Computed values

1. Y4ThN5 (C2/m), spin-orbit: if heavy: the bands' velocities (r2SCAN, with PBEsol's spin-orbit correction) plasma energy in r2SCAN, with any correction for spin-orbit coupling 3.99 eV
2. monoclinic Ba₁₂CuPd₅ (C2/m, No. 12): anisotropic Eliashberg theory in r2SCAN superconducting temperature by anisotropic Eliashberg theory in r2SCAN 0.0 K
3. R-Nb₂O₅ (C2/m, No. 12): MPB, on r2SCAN with the gap of HSE06 shortest wavelength at which a waveguide's dispersion is anomalous 646 nm
4. Sr3Rh2Sb2 (Pbcm): r2SCAN, harmonic root-mean-square displacement of Sb along one axis at 298 K by r2SCAN 0.089 Å
5. orthorhombic AlSbTeZn (Pmn2₁, No. 31), temperature: 600, bands: hse06, carriers: holes, doping: 19: AMSET without the carriers' screening of phonons (r2SCAN's bands fitted to HSE06's, with spin-orbit coupling) Seebeck coefficient with 10¹⁹ holes per cm³ at 600 K by AMSET 352 μV/K, peak power factor with holes at 600 K by AMSET 16.4 μW/(cm K²), peak power factor with holes at 600 K by AMSET along the best axis 19.4 μW/(cm K²), ratio of the best axis's peak power factor with holes at 600 K by AMSET to the worst axis's at that doping 1.4, peak figure of merit with holes at 600 K for an assumed lattice 0.65
6. trigonal Bi₂Se (P3̄m1, No. 164): r2SCAN+D4 bulk modulus 34 GPa
7. trigonal Cr₂S₃ (P3̄1c, No. 163): r2SCAN (remark: the magnetic order is undecided) net magnetic moment 0.30 μB/atom
8. InNbO4 (P2/c): r2SCAN+rVV10 volume 12.0 Å³/atom; vs experiment: volume 11.96 Å³/atom (diffraction)
9. Sr3CuMnO6 (C2/c): r2SCAN+U (remark: without scattering by spins) lattice thermal conductivity along a at 300 K by the Boltzmann equation in r2SCAN+U 5.36 W/(m K), lattice thermal conductivity along b at 300 K by the Boltzmann equation in r2SCAN+U 3.91 W/(m K), lattice thermal conductivity along c at 300 K by the Boltzmann equation in r2SCAN+U 5.88 W/(m K), lattice thermal conductivity in its best direction at 300 K by the Boltzmann equation in r2SCAN+U 6.32 W/(m K), mean lattice thermal conductivity with one isotope of each element at 300 K by the Boltzmann equation in r2SCAN+U 5.09 W/(m K)
10. Ca3Ga4O9 (Cmm2): Meep, on r2SCAN with the gap of HSE06 wire-grid extinction ratio at 193 nm 7.6 dB, wire-grid transmittance at 193 nm 62 %
11. Cu2MgSiSe4 (Pmn21): r2SCANh calculated least direct gap 2.06 eV, density 4.68 g/cm³, energy above competing phases -8 meV/atom; vs experiment: density 4.676 g/cm³ (orthorhombic, single crystal, calculated from X-ray cell)
12. tetragonal GeK₂MgTe₄ (I4̄2m, No. 121), element: K: r2SCAN+rVV10, harmonic root-mean-square displacement of K along one axis at 298 K by r2SCAN 0.158 Å